Simulation summary

Calculations on Mg₂Y₃Sc [P4/mmm, #123] (uniaxial strain ε = -3% along [100]) with PET-OMAD-S (machine-learned potential) yield an energy relative to the unstrained cell of 1.274 meV/atom and a uniaxial stress, positive in tension of -0.599 GPa.
Calculations on MgHfN2 [R-3m] (-0.5% uniaxial strain along [0001]) with LDA yield an energy relative to the unstrained cell of 0.306 meV/atom and a uniaxial stress, positive in tension of -1.821 GPa.
With GGA-PBEsol, we obtain for Rh2ZnMg [P4/mmm] a density of states within about 0.2 eV of the Fermi level of 0.767 states/eV per atom, a mean Fermi velocity of 4.374 10⁵ m/s, a shear modulus (Hill average) of 73.20 GPa, a Young's modulus (Hill average) of 189.6 GPa, an elastic constant C11 of 218.7 GPa and an elastic constant C12 of 128.2 GPa.
Calculations on HfSnSe₄ [C2/m, #12] with HSE06+D3(BJ) yield a volume of 24 Å³ per atom.
Calculations on Zr₂WTa₃ [R3̄m, #166] with r²SCAN+rVV10+SOC yield a volume of 20 Å³ per atom.
With PET-MAD-S 1.6 (machine-learned potential), we obtain for RuPb₂ [I4/mcm, #140] (pressure: 4.5 GPa) (remark: without LO-TO splitting) a top optical phonon of 185 cm⁻¹.
With GGA-PBEsol, we obtain for CsSrSb₂As₂ [Pm, #6] an elastic Debye temperature of 150.3 K.
In the lab, unstrained ZnSe (hexagonal, P63mc) shows a = 4, c = 6.54 Å. In the lab, unstrained ZnSe (wurtzite, P63mc) shows a density of 5.26 g/cm³ (300 K). With r²SCAN, we obtain for wurtzite zinc selenide (-1% (112̄0) biaxial strain) a lattice constant a of 3.976 Å, a lattice constant c of 6.507 Å, a density of 5.332 g/cm³, a mean distance to the nearest neighbour of 2.440 Å, a shortest distance from Se to its first shell of neighbours of 2.440 Å and a longest distance from Se to its first shell of neighbours of 2.447 Å.
With GGA-PBEsol, we obtain for MgSn₃O₄ [Cmcm, #63] (remark: without LO-TO splitting) a top optical phonon of 617 cm⁻¹.
With rVV10+SOC, we obtain for MgIrCuGa [F4̄3m, #216] a density of states within about 0.2 eV of the Fermi level of 0.396 states/eV per atom, a mean Fermi velocity of 7.159 10⁵ m/s, a shear modulus (Hill average) of 23.72 GPa, a Young's modulus (Hill average) of 67.02 GPa, an elastic constant C11 of 130.5 GPa and an elastic constant C12 of 127.4 GPa.
Measurements on unstrained SrO2 (I4/mmm) find a volume of 13.76 Å³/atom (diffraction). With MACE-MPA-0+D3(BJ) (machine-learned potential), we obtain for strontium peroxide [Immm, #71] (uniaxial strain ε = -2% along [100]) a volume of 15 Å³ per atom.
With GGA-PBEsol, we obtain for Cs₃Ag₂Cl₂Br₃ [I4/mmm, #139] (uniaxial strain ε = -2% along [110]) a mean electronic relative permittivity of 3.252 and a long-wavelength refractive index (mean over directions) of 1.803.